HSE06 predicts that MgCN2 (R-3m) has a calculated energy band gap of 5.08 eV.
PBEsol predicts that trigonal Al5As5GaP (P3m1) (remark: doubtful) has a mean clamped-ion dielectric constant of 9.836 and a static refractive index n(0) averaged over directions of 3.136.
GAM predicts that tetragonal Mg2SiTe4 (I-42m) (remark: without LO-TO splitting) has a highest-frequency Γ mode without LO–TO splitting of 349 1/cm.
r²SCAN+SOC predicts that tetragonal AlTiZr2 (I4/mmm) has a ΔEf of -0.26 eV per atom.
PBEsol predicts that Cd2HgSSe2 (Cmc21) (remark: without LO-TO splitting) has a highest-frequency Γ mode without LO–TO splitting of 271 1/cm.
PBEsol gives TiCu4Al (Cmmm) a lowest optical phonon frequency at Γ (imaginary shown as negative) of 22.10 1/cm, an electron-phonon coupling parameter of 0.190 and an electron mean free path λ (300 K) of 11.33 nm.
SCAN predicts that GeSi2 (I-4m2) (-3% biaxial strain in the (001) plane, other dimensions held) has a calculated minimum vertical band gap of 0.842 eV.
r²SCAN gives cubic CsPRb2 (Fm-3m) (remark: without LO-TO splitting) a highest-frequency Γ mode without LO–TO splitting of 109 1/cm.
SevenNet-l3i5 (machine-learned potential) predicts that GaAlNP (P3m1) (-2.25% uniaxial strain along [11-20]) has a mean atomic volume of 15.3 Å3/atom.
HSE06+D3(BJ) gives rhombohedral silicon monophosphide (R-3m) (remark: doubtful: it includes the strain energy of another functional's geometry) a ΔEf of -0.15 eV per atom. In the lab, SiP (Cmc21) shows a formation enthalpy of -15 kcal/mol.
r²SCAN gives tetragonal AlB2N2P (I-4m2) (uniaxially strained by -3% along [110]) a lowest optical phonon frequency at Γ (imaginary shown as negative) of 286.6 1/cm, a mean κ_lat (T = 300 K) of 62.83 W/m-K, a κL (⊥ c, 300 K) of 70.18 W/m-K and an average lattice thermal conductivity of the isotopically pure crystal at room temperature of 64.85 W/m-K.
DD-RSH-CAM gives wurtzite MgO (P63mc) a calculated energy band gap of 7.27 eV. Experiment gives MgO (phase not stated) a band gap of 7.8 eV (bulk value, approximate).
r²SCAN gives rhombohedral Ba2FN (R-3m) a unit cell dimension a of 3.994 Å, a c-axis lattice parameter of 19.92 Å, a calculated density of 5.569 g cm⁻³ and a mean NN distance of 2.799 Å.
r²SCAN gives monoclinic Cu2HgSSeSiTe2 (Cm) a mean atomic volume of 24.5 Å3/atom.
optB86b-vdW gives orthorhombic lanthanum(III) bromide (Cmcm) a mean atomic volume of 30.5 Å3/atom. Measurements on LaBr3 (P63/m) find a volume of 30.98 Å³/atom (diffraction).
MS-B86bl predicts that triclinic Ba2LaO6Ru (P-1) (remark: not the ground state) has a mean atomic volume of 15.9 Å3/atom. Experiment gives it a volume of 15.59 Å³/atom (diffraction).
SOGGA11 gives rhombohedral BaCaCuGe (R3m) a ΔEf of -0.52 eV per atom.
SevenNet-l3i5 (machine-learned potential) gives rhombohedral Mg3O8Ti2Zn (R-3m) a GH of 63.10 GPa, a VRH Young's modulus of 165.9 GPa, a C11 of 239.8 GPa, a C12 of 105.7 GPa, a C13 of 100.4 GPa and a C33 of 247.2 GPa.
LDA predicts that CdZn3W4O16 (P2) (remark: doubtful: it includes the strain energy of another functional's geometry) has a ΔEf of -2.24 eV per atom.
PET-OMat-S (machine-learned potential) predicts that monoclinic GeHf2NbSiTa (C2/c) has a GH of 72.17 GPa, a VRH Young's modulus of 187.7 GPa, a Γ-point frequency of the computational cell's topmost phonon branch of 345.2 1/cm, an excess enthalpy over a mechanical mixture of Immm Hf2TaNbGe2 and Immm Hf2TaNbSi2 of 2.098 meV atom⁻¹, a Poisson's ratio from the Hill-averaged bulk and shear moduli of 0.300 and a polycrystalline longitudinal sound velocity of 4.771 km s⁻¹.
LDA gives tetragonal Be2Cd2STe3 (P-4m2) a CBM effective mass of 0.11 m0.
r²SCAN gives triclinic AsCdP3Si2Zn (P1) a mean atomic volume of 20.7 Å3/atom.
PBEsol gives cubic MnPb (P213) a N(E) within ~0.2 eV of EF of 0.916 states/eV per atom, a spin polarisation of the electronic states near the Fermi level of -47.45 % and a maximum local spin moment of 3.286 μ_B.
r²SCAN gives TiAgF6 (P-1) (+1.5% biaxial strain in the (001) plane, other dimensions held) a maximum local spin moment of 0.649 μ_B.
r²SCAN+SOC predicts that rhombohedral BaI6K2Sn (R3) has a mean atomic volume of 49.2 Å3/atom.
r²SCAN gives tetragonal Rb2SnTe4Zn (I-42m) (in the Rb2ZnGeTe4 lattice) a calculated minimum vertical band gap of 1.370 eV.
HSE06 gives BaCaSn (P4/nmm) (remark: doubtful: it includes the strain energy of another functional's geometry) a ΔEf of -0.75 eV per atom.
HSE06 predicts that orthorhombic GaIn2N4Sc (Cmmm) has a calculated minimum vertical band gap of 1.987 eV.
r²SCAN-L predicts that cubic NbRb3Se4 (I-43m) has a calculated minimum vertical band gap of 1.955 eV.
PBEsol gives hexagonal AgIn2Ni3 (P6/mmm) a bulk modulus B0 of 119 GPa.
BLYP predicts that rhombohedral CdIn4SSb4 (R3m) (remark: doubtful: it includes the strain energy of another functional's geometry) has a ΔEf of -0.25 eV per atom.
HISS+SOC predicts that tetragonal AgAl2AuSe4 (I-4) has a reciprocal of the direction-averaged inverse hole effective mass of 0.470 m0.